Formula; Space group; Method; Remark; Result; experiment
Y2Os3Si5; P4/mnc; r²SCAN; -; V/N 16 Å^3/atom; -
RuSi2; Cmce; HSE06; -; "calculated smallest direct gap 1.14 eV; calculated band gap with SOC 1.15 eV"; -
Dy6H8O3Cl4; P3m1; r²SCAN+rVV10; or more; "electron effective mass in the heaviest direction 50 m0; largest principal effective mass of holes 50 m0"; -
TlY2Pa3O12; P-3m1; r²SCAN; -; total magnetic moment per atom 0.0 μB/atom; -
LiBaH3; Pm-3m; r²SCAN; -; formation energy per atom -0.6 eV/atom; -
LuAg3Sb2S6; R-3, No. 148; r²SCAN+rVV10; -; bulk modulus B 27 GPa; -
Co3NiIr2 (010) surface; Pm, No. 6; r²SCAN; on the Co2Ir side of (010), O next to Co and Ir, H to Ir; adsorption energy ΔE_ads of H2O dissociated into neighboring fragments, calculated with r2SCAN -0.97 eV; -
SrRhGe3 (101) surface; Cmmm, No. 65; r²SCAN; -; surface energy σ 0.9 J/m2; -
RhTc2O6 (11-20) surface; P-31m, No. 162; r²SCAN; -; surface energy σ 1.2 J/m2; -
Mg8(IO3)(SO4)7F; Cm, No. 8; r²SCAN0; -; "D_calc 3.22 g/cm3; formation energy ΔEcp relative to the most competing phases 48 meV atom⁻¹"; -
TiGe2O6; P4_2/mnm, No. 136; r²SCAN; -; V/N 10 Å^3/atom; -
LaNb3O9 (011) surface; Pna2_1, No. 33; r²SCAN; -; surface energy σ 1.1 J/m2; -
ZrCuSiAs-type LaZnAsO; P4/nmm; r²SCAN+rVV10; -; calculated E_gap 0.8 eV; band gap 1.5 eV (tetragonal ZrCuSiAs-type, quoted from earlier work)
LiScSe2; R-3m; HSE06; -; calculated E_gap 2.0 eV; -
V3Pd25In4; Fm-3m, No. 225; r²SCAN; -; bulk modulus B 171 GPa; -
Ag7CuMnGa7O8S8; P1; HSE06; -; calculated smallest direct gap 0.47 eV; -